crystal; space group; system; method; remark; result; measured
Pt4Mn3Al; Im-3m, cubic; lattice parameters set to Ni4Mn3Al values; DFT-r2SCAN; -; magnetization M 1.64 Bohr magnetons per atom; -
GaScO3; R3m, rhombohedral; -; SevenNet-0 (machine-learned potential); -; softest optical mode frequency at q = 0 (negative if unstable) 83.66 cm-1; -
Mn2PtPd5; P4/mmm, tetragonal; (110) plane strained biaxially by +1.6%, remaining dimensions unchanged; PET-OMat-S (machine-learned potential); -; "strain energy 7.665 meV per atom; average in-plane stress (tensile positive) 4.967 GPa"; -
Na2MgZn; P63/mmc; -; DFT-PBEsol; -; DOS near E_F (about ±0.2 eV) 0.492 states/eV per atom; -
TiTaMoAl9; Fmm2, orthorhombic; -; MACE-MPA-0 (machine-learned potential); -; volume 15.2 Å^3/atom; -
Pb3Sn2S5; C2/m, monoclinic; -; DFT (LDA); -; volume 24.7 Å^3/atom; -
ordered ZnS0.5Te0.5; P3m1, trigonal; at 1 GPa; DFT-PBE; -; "a-axis lattice constant 4.085 Å; c-axis lattice parameter 6.719 Å; density 4.966 g/cm3; average distance from each atom to its closest neighbor 2.429 Å; d_min(S–first shell) 2.340 Å; maximum first-shell S–neighbour separation r_max 2.449 Å"; -
Ta2O5; Pmm2, orthorhombic; -; DFT-PBEsol; -; "a-axis lattice constant 3.827 Å; cell parameter along the b axis 7.307 Å; c-axis lattice parameter 6.183 Å; density 8.489 g/cm3; average distance from each atom to its closest neighbor 1.930 Å"; Ta2O5 (orthorhombic): density = 8.02 g/cm³ (theoretical density)
TaN; P6_3/mmc, hexagonal; lattice parameters set to MoN values; DFT-PBE; -; "DOS near E_F (about ±0.2 eV) 0.277 states/eV per atom; average Fermi velocity 4.863 10⁵ m/s"; -
AlBN2; P3m1, trigonal; at 20 GPa; DFT-PBE; without LO-TO splitting; highest phonon wavenumber at q = 0 (without LO–TO splitting) 1196 cm-1; -
CuPt-ordered In0.5Ga0.5As; -; (0001) plane strained biaxially by +4.5%, remaining dimensions unchanged; DFT-PBEsol; -; "strain energy 40.99 meV per atom; average in-plane stress (tensile positive) 5.253 GPa"; -
YAlO3; Imma, orthorhombic; -; SevenNet-0 (machine-learned potential); -; "modulus of rigidity (Hill average) 86.57 GPa; VRH Young's modulus 224.2 GPa"; -
C15 NbCo2; Fd-3m; +1.5% biaxial strain in the (001) plane; PET-OMat-S (machine-learned potential); -; "strain energy 5.798 meV per atom; average in-plane stress (tensile positive) 4.717 GPa"; -
SiO2; I4_1/amd, tetragonal; -; CHGNet 0.3.0 (machine-learned potential); -; volume 8.7 Å^3/atom; SiO2 (P3221): volume = 12.54 Å³/atom (diffraction)
ordered PbGe0.75Sn0.25; P3m1, trigonal; -; BLYP; -; calculated electronic band gap 0.00 eV; -
LiSbHf2O6; I-42m; -; DFT-PBEsol; -; "a-axis lattice constant 5.561 Å; c-axis lattice parameter 8.154 Å; density 7.662 g/cm3; average distance from each atom to its closest neighbor 2.131 Å; d_min(Li–first shell) 2.575 Å; maximum first-shell Li–neighbour separation r_max 2.780 Å"; -